First-principles data

## ScOF in Pca21
DFT (r2SCAN) results
G-modulus: 64.5 GPa
Young's modulus E: 169 GPa

## RhOF in P21/c
DFT (r2SCAN) results
G-modulus: 60 GPa
Young's modulus E: 161 GPa

## wurtzite beryllium telluride
DFT (r2SCAN) results
G-modulus: 43 GPa
Young's modulus E: 103 GPa

## delafossite silver cobalt oxide in R-3m
DFT (r2SCAN) results
G-modulus: 58 GPa
Young's modulus E: 158 GPa

## ThOS in P4/nmm
DFT (r2SCAN) results
G-modulus: 68 GPa
Young's modulus E: 177 GPa

## ceria (cerium dioxide) in Fm-3m
DFT (r2SCAN) results
G-modulus: 78 GPa
Young's modulus E: 206 GPa
measured: shear modulus = 82.7 GPa (cubic fluorite, ceramic, ultrasonic shear sound speed and XRD density), Young's modulus = 249 GPa (fluorite, polycrystal, 298 K)

## marcasite osmium dinitride
DFT (r2SCAN) results
G-modulus: 242 GPa
Young's modulus E: 601 GPa

## Nb3Os2CuSn3 in Imm2
DFT (r2SCAN) results
G-modulus: 70 GPa
Young's modulus E: 184 GPa